A nanosheet of SrHfTe6 (space group Amm2, no. 38) (1 layer) was studied in r2SCAN+D3(BJ)-ATM (remark: doubtful: it includes the strain energy of another functional's geometry), where its formation energy per atom equals -0.68 eV/atom.

ScInSi2O7 (space group C2, no. 5) was studied in PBE (remark: doubtful: it includes the strain energy of another functional's geometry), where its formation energy per atom equals -2.70 eV/atom.

In the lab, Ni3Sn4 (C2/m) shows a formation enthalpy of -168 kJ/mol, or -0.2487 eV/atom (solution calorimetry in liquid tin). Ni3Sn4 (space group C2/m, no. 12) was studied in LDA (remark: doubtful: it includes the strain energy of another functional's geometry), where its formation energy per atom equals -0.12 eV/atom.

In the lab, SiHfO4 (I41/amd) shows a formation enthalpy of -2050 kJ/mol (powder, 298 K, drop solution calorimetry). SiHfO4 (space group P4/nbm) was studied in revPBE (remark: doubtful: it includes the strain energy of another functional's geometry), where its formation energy per atom equals -2.81 eV/atom.

Within PBE, Hf4Nb2C3N3 (space group Pm, no. 6) (remark: doubtful: it includes the strain energy of another functional's geometry) is found to have a formation energy per atom of -1.24 eV/atom.

Measurements on YSb (Fm-3m) find a formation enthalpy of -249.3 kJ/mol (powder, high-temperature direct synthesis calorimetry). Within PBE, rock-salt YSb (space group Fm-3m) (remark: doubtful: it includes the strain energy of another functional's geometry) is found to have a formation energy per atom of -1.16 eV/atom.

Within MACE-MPA-0 (machine-learned potential), La2TeSO2 (space group Aem2, no. 39) is found to have a formation energy per atom of -2.63 eV/atom.

Within TPSS, In4Ga2P3As3 (space group Cm, no. 8) is found to have a formation energy per atom of -0.23 eV/atom.